First-principles data

alpha-Si₃N₄, uniaxial [0001] strain of +2.4%, laterally clamped | LDA | hole mass (harmonic mean over directions): 1.500 m_e
chalcopyrite CuAlSe₂ (I-42d) | PW91 | calculated band gap: 0.99 eV; vs expt.: band gap = 2.7 eV
Mn-Fe compound Mn₂Fe₅ (R-3m) | MACE-MPA-0 (machine-learned potential) | bulk modulus: 77 GPa
MgZnO2 (Cm), +2% uniaxial strain along [100], other dimensions held | PBE | mean distance to the nearest neighbour: 2.003 Å | shortest distance from Zn to its first shell of neighbours: 2.004 Å | longest distance from Zn to its first shell of neighbours: 2.032 Å
Al₂PSb (P-4m2), uniaxial [100] strain of +2.4%, laterally clamped | rev-vdW-DF2 (remark: without LO-TO splitting) | highest zone-center phonon frequency: 366 cm-1
CoNi2Si6 (Immm), +2.25% biaxial strain in the (001) plane, other dimensions held | PBEsol | mean distance to the nearest neighbour: 2.331 Å | shortest distance from Si to its first shell of neighbours: 2.319 Å | longest distance from Si to its first shell of neighbours: 2.363 Å
aluminum oxide (Al₂O₃) (R3m) | PET-MAD-S 1.6+D3(BJ) (machine-learned potential) | volume: 9.0 Å³/atom; vs expt.: Al2O3 (R-3c): volume = 8.47 Å³/atom (diffraction)
GaBN2 (R3m) | LDA | lowest optical phonon at the zone centre (negative if imaginary): 264.1 cm⁻¹